Within PBEsol, the V(Ba)^{0} defect in IrSr5Ba4 (I4/mmm, #139) (30-atom cell) is found to have a mean density of states in a window of roughly ±0.4 eV centred on EF of 1.165 states/eV per atom.

The Pb(Ir) defect in IrTi3O (Cmcm, #63) (1 in 6) was studied in r2SCAN+rVV10 (remark: doubtful: it includes the strain energy of another functional's geometry), where its substitution energy equals 2.9 eV.

The (110) surface of Mn3Nb2Ti (P4/mmm, #123) (6.4 Å film) was studied in PBEsol, where its average nearest-neighbor distance ⟨dNN⟩ equals 2.547 Å, its film thickness t from the outermost nuclear positions equals 4.408 Å and its shortest interatomic distance d_min equals 2.494 Å.

pyrochlore Sc2Si2O7 (Fd-3m, #227) was studied in r2SCAN, where its heat of formation equals -3.4 eV/atom.

Within rev-vdW-DF2, the (101) surface of Sr2Cu (I4/mcm) (7.7 Å film) (remark: doubtful: it includes the strain energy of another functional's geometry) is found to have a surface formation energy of 0.5 J/m^2.

Within PET-OMAD-S (machine-learned potential), CaPtGa2 (Cmcm) is found to have a V/N of 19 Å³/atom.

The Pb(Ag) defect in AgNCO (P21/m, #11) (1 in 8) was studied in rVV10, where its substitution energy equals 0.2 eV.

The (101) surface of In2BaTe4 (P4/nbm, #125) (5.4 Å film) was studied in LDA (remark: doubtful: it includes the strain energy of another functional's geometry), where its surface formation energy equals 0.3 J/m^2.

Within PBEsol, the (100) surface of RbMgBi (P4/nmm) (12.4 Å film) is found to have a surface formation energy of 0.4 J/m^2.

Ti4GeC2Bi (P-6m2, #187) was studied in PET-OMat-S (machine-learned potential), where its incompressibility equals 125 GPa.

As4O2Se3S (Cm, #8) was studied in LDA, where its electron effective mass m* equals 0.38 mₑ.

Within PET-OMAD-S (machine-learned potential), PtCaGe (P21/c, #14) is found to have a wavenumber of the lowest-lying optical phonon at the Brillouin zone centre (negative if imaginary) of 42.56 cm⁻¹.

Within vdW-DF-C09, the Ge(Pb) defect (site 5 of 6) in Pb6S2Se3Te (Pm, #6) (1 in 12) (remark: doubtful: it includes the strain energy of another functional's geometry) is found to have a substitution energy of 1.0 eV.

Within SevenNet-0 (machine-learned potential), AgAl4 (I4/mmm) is found to have a heat of formation of 0.0 eV/atom.

The (100) surface of SnAl2Sr3Ge (Imm2, #44) (8.7 Å film) was studied in HSE06, where its work function equals 3.3 eV.

The (010) surface of SrPb4Se5 (Immm) (12.2 Å film) was studied in PBEsol, where its conduction band minimum below the vacuum level equals 3.4 eV.

Within SCAN+rVV10, the (001) surface of Pt8Ge (I4/mmm, #139) (4.0 Å film) (remark: doubtful) is found to have a mean density of states in a window of roughly ±0.2 eV centred on EF of 1.161 states/eV per atom.

Within LDA, the Zn(Cu) defect in CuAgMg (P4/nmm, #129) (1 in 8) is found to have a mean density of states in a window of roughly ±0.4 eV centred on EF of 0.281 states/eV per atom.

The V(Sr)^{0} defect in Al2PtSr (R-3m, #166) (32-atom cell) was studied in HSE06, where its mean density of states in a window of roughly ±0.4 eV centred on EF equals 0.376 states/eV per atom.

Within BEEF-vdW, the (11-20) surface of PdLiRbF6 (P312, #149) (5.2 Å film) is found to have a conduction band minimum below the vacuum level of 6.9 eV.

The (001) surface of Pd4SrSi2 (P42/mnm, #136) (5.6 Å film) was studied in HSE06 (remark: doubtful: it includes the strain energy of another functional's geometry), where its surface formation energy equals 1.2 J/m^2.

TaW2S6 (Cm) was studied in rVV10, where its mean density of states in a window of roughly ±0.2 eV centred on EF equals 0.321 states/eV per atom.

The V(Ti)^{0} defect (site 1 of 3) in Ti5N2 (P-1, #2) (28-atom cell) was studied in HSE06, where its mean density of states in a window of roughly ±0.4 eV centred on EF equals 0.498 states/eV per atom.

The As(i)^{0} defect in Pb2AsI (R3m, #160) (28-atom cell, from the pure elements) was studied in PET-MAD-S 1.6 (machine-learned potential), where its defect formation energy equals 1.1 eV.

Within HISS, HfV2O6 (C2/m) is found to have a net magnetization of 0.2 μ_B/atom.

Within HSE06, the Li(V) defect in zircon-type VLuO4 (1 in 6) is found to have a calculated gap between the highest occupied and lowest unoccupied levels of 2.518 eV, a net spin magnetic moment per cell of 4 μB and a maximum site-projected spin moment of 0.730 μB.

The (100) surface of AlPdMg4 (I422, #97) (6.7 Å film) was studied in PBEsol, where its work function equals 3.3 eV.

The (100) surface of Ta8Nb5 (P-1) (5.2 Å film) was studied in MACE-MPA-0 (machine-learned potential), where its surface formation energy equals 2.4 J/m^2.

The (100) surface of InGa3N4 (I-42m) (9.3 Å film) was studied in HISS, where its calculated Eg (direct) equals 2.043 eV. Experiment gives In0.25Ga0.75N (alloy, wurtzite, P63mc) a band gap of 2.71 eV (film, spectroscopic ellipsometry).

Within r2SCAN, the (10-10) surface of GaAg2AuLa4 (R-3m, #166) (6.1 Å film) is found to have an average nearest-neighbor distance ⟨dNN⟩ of 3.009 Å, a film thickness t from the outermost nuclear positions of 4.672 Å and a shortest interatomic distance d_min of 2.878 Å.

Within PBEsol, the (11-20) surface of CoPdNi2 (P3m1) (5.1 Å film) is found to have a mean density of states in a window of roughly ±0.2 eV centred on EF of 1.485 states/eV per atom, a near-EF spin polarization of -78.54 % and a maximum site-projected spin moment of 2.003 μB.

SrSiO3 (Pna21) was studied in MACE-MPA-0 (machine-learned potential), where its incompressibility equals 65 GPa. Measurements on SrSiO3 (Pm-3m) find a bulk modulus of 211 GPa (diamond-anvil cell P-V data).